DFT results

## Al2ScInN4 (space group Pm)
PET-OMat-S (machine-learned potential) results
G_VRH: 75.41 GPa
Hill-averaged Young's modulus: 194.2 GPa
Poisson's ratio (Voigt–Reuss–Hill average): 0.288
polycrystalline longitudinal elastic wave velocity vl: 7.585 km s⁻¹
speed of sound (shear waves, polycrystal): 4.139 km s⁻¹
θD^el: 588.8 K

## IrSeTe (space group Pmn21)
PET-MAD-S 1.6 (machine-learned potential) results
G_VRH: 46.10 GPa
Hill-averaged Young's modulus: 120.9 GPa
Poisson's ratio (Voigt–Reuss–Hill average): 0.311
polycrystalline longitudinal elastic wave velocity vl: 4.092 km s⁻¹
speed of sound (shear waves, polycrystal): 2.142 km s⁻¹
θD^el: 254.7 K

## magnesium metatitanate (MgTiO3) (space group C2/c)
MACE-MPA-0 (machine-learned potential) results
G_VRH: 40.56 GPa
Hill-averaged Young's modulus: 106.7 GPa
Poisson's ratio (Voigt–Reuss–Hill average): 0.315
polycrystalline longitudinal elastic wave velocity vl: 6.974 km s⁻¹
speed of sound (shear waves, polycrystal): 3.623 km s⁻¹
θD^el: 514.5 K
measured: MgTiO3 (R-3): Debye temperature 687 K (from elastic constants, from the density and sound velocities measured by Liebermann); MgTiO3 (ilmenite structure, R-3): longitudinal speed of sound 8.38 km/s (polycrystal), transverse speed of sound 4.49 km/s (polycrystal)

## SnPtO2 (space group R-3m)
PET-MAD-S 1.6 (machine-learned potential) results
G_VRH: 26.46 GPa
Hill-averaged Young's modulus: 74.65 GPa
single-crystal elastic constant C11: 156.9 GPa
single-crystal elastic constant C12: 97.42 GPa
single-crystal elastic constant C13: 131.2 GPa
single-crystal elastic constant C33: 327.7 GPa

## rock salt tin(II) sulfide (space group Fm-3m)
optB88-vdW results
G_VRH: 34.35 GPa
Hill-averaged Young's modulus: 85.89 GPa
single-crystal elastic constant C11: 138.3 GPa
single-crystal elastic constant C12: 16.74 GPa
single-crystal elastic constant C44: 22.99 GPa
Poisson's ratio (Voigt–Reuss–Hill average): 0.250
measured: SnS (Pnma): shear modulus 23.1 GPa (at room temperature, from the speeds of sound, on a sintered polycrystal), Young's modulus 39.6 GPa (ultrasonic pulse echo), Poisson's ratio 0.37 (ultrasonic pulse echo)

## NbTaAl2Ba4O12 (space group I4/mmm)
MACE-MPA-0 (machine-learned potential) results
G_VRH: 94.15 GPa
Hill-averaged Young's modulus: 232.4 GPa
single-crystal elastic constant C11: 298.3 GPa
single-crystal elastic constant C12: 75.57 GPa
single-crystal elastic constant C13: 98.38 GPa
single-crystal elastic constant C33: 191.0 GPa

## ZrMg2SiO6 (space group R3)
SevenNet-0+D3(BJ) (machine-learned potential) results
G_VRH: 83.51 GPa
Hill-averaged Young's modulus: 210.5 GPa
single-crystal elastic constant C11: 319.9 GPa
single-crystal elastic constant C12: 138.9 GPa
single-crystal elastic constant C13: 71.83 GPa
single-crystal elastic constant C33: 185.9 GPa

## HgAsSe2 (space group R-3m)
PET-OMat-S (machine-learned potential) results
G_VRH: 11.88 GPa
Hill-averaged Young's modulus: 33.14 GPa
single-crystal elastic constant C11: 82.81 GPa
single-crystal elastic constant C12: 38.57 GPa
single-crystal elastic constant C13: 39.52 GPa
single-crystal elastic constant C33: 72.50 GPa

## LuGaO3 (space group R-3)
SevenNet-0 (machine-learned potential) results
G_VRH: 63.10 GPa
Hill-averaged Young's modulus: 169.2 GPa
single-crystal elastic constant C11: 286.9 GPa
single-crystal elastic constant C12: 155.1 GPa
single-crystal elastic constant C13: 116.2 GPa
single-crystal elastic constant C33: 253.7 GPa

## Ge4STe3 (space group Pm)
SevenNet-l3i5 (machine-learned potential) results
G_VRH: 10.57 GPa
Hill-averaged Young's modulus: 27.91 GPa
Poisson's ratio (Voigt–Reuss–Hill average): 0.320
polycrystalline longitudinal elastic wave velocity vl: 2.720 km s⁻¹
speed of sound (shear waves, polycrystal): 1.400 km s⁻¹
θD^el: 155.3 K

## MoWO6 (space group P4/mmm)
PET-OMAD-S (machine-learned potential) results
G_VRH: 120.0 GPa
Hill-averaged Young's modulus: 305.8 GPa
single-crystal elastic constant C11: 590.4 GPa
single-crystal elastic constant C12: 44.09 GPa
single-crystal elastic constant C13: 44.98 GPa
single-crystal elastic constant C33: 587.8 GPa

## SnZrBa2O6 (space group P4/mmm), P = 8 GPa
LDA results
G_VRH: 114.2 GPa
Hill-averaged Young's modulus: 289.2 GPa
single-crystal elastic constant C11: 395.5 GPa
single-crystal elastic constant C12: 108.2 GPa
single-crystal elastic constant C13: 112.6 GPa

## Al2TlP3 (space group I-4m2)
PET-OMat-S (machine-learned potential) results
G_VRH: 37.30 GPa
Hill-averaged Young's modulus: 94.78 GPa
single-crystal elastic constant C11: 126.0 GPa
single-crystal elastic constant C12: 29.78 GPa
single-crystal elastic constant C13: 52.55 GPa
single-crystal elastic constant C33: 97.67 GPa

## NbSTe (space group F-43m)
PET-OMat-S (machine-learned potential) results
remark: doubtful: the cell is unstable against strain in DFT
G_VRH: 15.29 GPa
Hill-averaged Young's modulus: 41.65 GPa
single-crystal elastic constant C11: 68.05 GPa
single-crystal elastic constant C12: 41.73 GPa
single-crystal elastic constant C44: 16.89 GPa
Poisson's ratio (Voigt–Reuss–Hill average): 0.362

## cubic magnesium stannide
vdW-DF-cx results
G_VRH: 29.63 GPa
Hill-averaged Young's modulus: 72.33 GPa
single-crystal elastic constant C11: 78.07 GPa
single-crystal elastic constant C12: 25.74 GPa
single-crystal elastic constant C44: 32.18 GPa
Poisson's ratio (Voigt–Reuss–Hill average): 0.221
measured: shear modulus 34.2 GPa (single crystal, isotropic average of measured single-crystal elastic constants), C11 82.4 GPa (300 K), C12 20.8 GPa, C44 36.6 GPa (sound velocities)

## CdBa3F8 (space group Pm-3m)
GGA-PBE results
G_VRH: 12.09 GPa
Hill-averaged Young's modulus: 34.04 GPa
single-crystal elastic constant C11: 101.2 GPa
single-crystal elastic constant C12: 42.07 GPa
single-crystal elastic constant C44: 5.97 GPa

## C15 Laves phase BaPd2 (space group Fd-3m)
MACE-MPA-0 (machine-learned potential) results
G_VRH: 27.47 GPa
Hill-averaged Young's modulus: 72.55 GPa
single-crystal elastic constant C11: 91.70 GPa
single-crystal elastic constant C12: 55.22 GPa
single-crystal elastic constant C44: 36.15 GPa
Poisson's ratio (Voigt–Reuss–Hill average): 0.321

## fcc metallic rhodium
GFN1-xTB (tight binding) results
G_VRH: 87.72 GPa
Hill-averaged Young's modulus: 228.7 GPa
single-crystal elastic constant C11: 300.4 GPa
single-crystal elastic constant C12: 141.0 GPa
single-crystal elastic constant C44: 93.52 GPa
Poisson's ratio (Voigt–Reuss–Hill average): 0.304
measured: shear modulus 150 GPa (fcc), Young's modulus 386 GPa (293 K, 99% purity), C11 412.6 GPa (single crystal, 300 K), C12 194 GPa (fcc, 300 K), C44 184.1 GPa (single crystal, 300 K), Poisson's ratio 0.27

## Ni2Fe (space group I4/mmm)
SevenNet-0 (machine-learned potential) results
G_VRH: 44.58 GPa
Hill-averaged Young's modulus: 119.2 GPa
single-crystal elastic constant C11: 189.0 GPa
single-crystal elastic constant C12: 59.97 GPa
single-crystal elastic constant C13: 108.5 GPa
single-crystal elastic constant C33: 176.7 GPa

## double perovskite cesium sodium indium chloride
GGA-PBE results
G_VRH: 10.14 GPa
Hill-averaged Young's modulus: 25.69 GPa
single-crystal elastic constant C11: 33.80 GPa
single-crystal elastic constant C12: 10.60 GPa
single-crystal elastic constant C44: 9.27 GPa

## rock salt zinc(II) oxide (space group Fm-3m)
GGA-PBEsol results
G_VRH: 69.63 GPa
Hill-averaged Young's modulus: 186.0 GPa
Poisson's ratio (Voigt–Reuss–Hill average): 0.335
polycrystalline longitudinal elastic wave velocity vl: 6.373 km s⁻¹
speed of sound (shear waves, polycrystal): 3.171 km s⁻¹
θD^el: 495.8 K
measured: ZnO (P63mc): Young's modulus 123 GPa, Poisson's ratio 0.358 (single crystal); ZnO (hexagonal, point group 6mm, P63mc): longitudinal speed of sound 6400 m/s (single crystal, extensional mode); ZnO (wurtzite, P63mc): shear modulus 46.3 GPa (single crystal, 298 K, Hill average from single-crystal constants, ultrasonic pulse), transverse speed of sound 2.857 km/s (single crystal, 298 K, Hill average from single-crystal constants, ultrasonic pulse), Debye temperature 416 K (calorimetric, low-temperature limit)

## Al9Cu2Ni2Ti2 (space group P3m1)
PET-OMat-S (machine-learned potential) results
G_VRH: 54.20 GPa
Hill-averaged Young's modulus: 138.4 GPa
single-crystal elastic constant C11: 171.3 GPa
single-crystal elastic constant C12: 71.45 GPa
single-crystal elastic constant C13: 67.27 GPa
single-crystal elastic constant C33: 177.4 GPa

## zinc blende cadmium selenide (space group F-43m)
PET-OMAD-S (machine-learned potential) results
G_VRH: 14.54 GPa
Hill-averaged Young's modulus: 39.85 GPa
single-crystal elastic constant C11: 62.04 GPa
single-crystal elastic constant C12: 45.66 GPa
single-crystal elastic constant C44: 21.35 GPa
measured: CdSe (F-43m): Young's modulus 53 GPa (film, on GaSb (211)B substrate, nanoindentation); CdSe (P63mc): shear modulus 15.3 GPa

## MoTiN2 (space group Pmm2)
SevenNet-0 (machine-learned potential) results
G_VRH: 119.8 GPa
Hill-averaged Young's modulus: 325.1 GPa
Poisson's ratio (Voigt–Reuss–Hill average): 0.356
polycrystalline longitudinal elastic wave velocity vl: 8.677 km s⁻¹
speed of sound (shear waves, polycrystal): 4.099 km s⁻¹
θD^el: 637.4 K